Computed values

With DFT-r2SCAN, we obtain for YPt3P (space group No. 99) (-1% biaxial strain in the (001) plane) a density of states within about 0.2 eV of the Fermi level of 0.396 states/eV per atom, an energy relative to the unstrained cell of 3.170 meV/atom and a mean in-plane stress, positive in tension of -3.084 GPa. With DFT-r2SCAN, we obtain for Zr4Au (space group No. 139) a density of states within about 0.2 eV of the Fermi level of 0.888 states/eV per atom, a Drude plasma energy (mean over directions) of 3.280 eV, a Drude plasma energy (along c) of 2.806 eV, a resistivity times mean free path, ρλ (mean over directions) of 17.16 10⁻¹⁶ Ω m², a resistivity times mean free path, ρλ (in the basal plane) of 15.16 10⁻¹⁶ Ω m² and a resistivity times mean free path, ρλ (along c) of 23.32 10⁻¹⁶ Ω m². With SCAN, we obtain for Sr2TiAlO6 (space group No. 225) a density of states within about 0.2 eV of the Fermi level of 0.429 states/eV per atom. Calculations on Y4NO3 (space group No. 221) with DFT-HSE06 yield a lowest optical phonon at the zone centre (negative if imaginary) of 165.7 cm⁻¹. Calculations on TaRhRu2 (space group I-4m2) (on the lattice of TaRhCu2) with DFT-r2SCAN yield a resistivity times mean free path, ρλ (in the basal plane) of 6.337 10⁻¹⁶ Ω m² and a resistivity times mean free path, ρλ (along c) of 7.093 10⁻¹⁶ Ω m². Calculations on ω-niobium (-1.5% uniaxial strain along [1-100]) with DFT-PBEsol (remark: without LO-TO splitting) yield a highest zone-center phonon of 203 cm-1. With OFR2, we obtain for ordered Hf0.5Zr0.5O (space group No. 150) a formation energy of -2.78 eV/atom. With DFT-r2SCAN, we obtain for In2Ga2N3Sb (space group No. 160) (at 8 GPa) a density of states within about 0.2 eV of the Fermi level of 0.125 states/eV per atom. Calculations on PbCd5Te6 (space group No. 146) with DFT-HSE06 yield a volume of 37.2 Å³/atom. With DFT-PBEsol, we obtain for Cs2Pd2CoS4 (space group No. 69) a magnetic moment of 0.11 μB/atom. With DFT-r2SCAN, we obtain for KAgF2 (space group No. 194) (+1.5% biaxial strain in the (11-20) plane) a lattice constant a of 3.543 Å, a lattice constant c of 12.41 Å, a density of 4.636 g/cm³, a mean distance to the nearest neighbour of 2.533 Å, a shortest distance from F to its first shell of neighbours of 2.512 Å and a longest distance from F to its first shell of neighbours of 2.969 Å. With DFT-PBEsol, we obtain for Cd2Y (space group No. 227) (on the lattice of Mg2Y) a density of states within about 0.2 eV of the Fermi level of 1.060 states/eV per atom, a Drude plasma energy (mean over directions) of 3.875 eV and a resistivity times mean free path, ρλ (mean over directions) of 13.70 10⁻¹⁶ Ω m². Calculations on CaMg2WO6 (space group No. 146) with DFT-r2SCAN yield a highest zone-centre vibration of the computed cell of 797.1 cm⁻¹. Calculations on Ge2BiGaTe5 (space group No. 8) with B1WC yield a theoretical smallest direct gap of 1.192 eV. With DFT-r2SCAN, we obtain for MgCdZnTeO6 (space group R3) a static dielectric constant of 12.1. Experiment gives unstrained CdS (P63mc) a volume of 25.12 Å³/atom (diffraction). With DFT-PBEsol, we obtain for wurtzite cadmium sulphide (space group No. 186) (+3% uniaxial strain along [0001]) a volume of 25.0 Å³/atom.